Simulation summary

PbGe2Se3 (space group Immm) was studied in PBEsol, where its theoretical band-gap energy equals 0.00 eV.
ordered Mg3As1.5P0.5 (space group R-3m) was studied in PET-MAD-S 1.6 (machine-learned potential), where its C44 equals 40.04 GPa.
Within GFN1-xTB (tight binding), SnSiGe2 (space group P3m1) (P3m1 order with 33% unlike pairs) is found to have an average volume per atom of 25.5 Å³ per atom.
In experiments on TeO2 (amorphous), the optical gap is 3.44 eV. Within PBE0@PBE, γ-tellurium dioxide (space group P212121) is found to have a theoretical band-gap energy of 4.76 eV.
Within PBE, AgCuO4 (space group Amm2) is found to have a heat of formation of 0.19 eV per atom.
Fe2IrPd2Ni3 (space group Pmm2) was studied in LDA, where its net magnetization equals 1.12 μ_B/atom.
Within mBJ, Sc2Al3B3N8 (space group Pm) (P = 8 GPa) is found to have an average electron effective mass of 1.69 m₀.
InBNP (space group P-6m2) (at the lattice parameters of GaBNP) was studied in rev-vdW-DF2, where its D(E) averaged from about 0.2 eV below to about 0.2 eV above EF equals 0.143 states/eV per atom.
In the lab, unstrained AgInW2O8 (P2/c) shows a volume of 12.95 Å³/atom (diffraction). silver indium tungstate (AgInW2O8) (space group P2/c) ((001) biaxial strain, ε = -0.8%) was studied in r2SCAN, where its average volume per atom equals 12.5 Å³ per atom.
Within GFN1-xTB (tight binding), Co2NiSi6 (space group P-3m1) is found to have an average volume per atom of 14.0 Å³ per atom.
Within revPBE, WC-type hafnium nitride (remark: doubtful) is found to have an average band velocity magnitude at EF of 3.482 10⁵ m/s.
Within PBE+D3(BJ), In6SbAs5 (space group P3m1) (ε_[0001] = -2%, uniaxial) is found to have an average volume per atom of 29.5 Å³ per atom.
Within rVV10, MnCl3 (space group P3212) (remark: not the ground state; without LO-TO splitting) is found to have a highest Γ-point phonon frequency of 357 cm^-1.
Zr3VN4 (space group Pm-3m) ((001) biaxial strain, ε = -0.5%) was studied in SevenNet-l3i5 (machine-learned potential), where its average volume per atom equals 11.6 Å³ per atom.
Sr2ZrSnO6 (space group Amm2) was studied in rigid-ion Morse (force field) (remark: doubtful), where its average volume per atom equals 14.0 Å³ per atom.
Within PBEsol, TaNb2C3 (space group P-6m2) is found to have a cell parameter a of 3.685 angstrom, a lattice constant c of 13.17 angstrom, a crystallographic density Dx of 8.633 g cm⁻³, a nearest-neighbor distance averaged over all atoms of 2.128 angstrom, a minimum distance from Nb to its nearest neighbors of 2.128 angstrom and a maximum distance from Nb to its first-shell neighbors of 2.203 angstrom.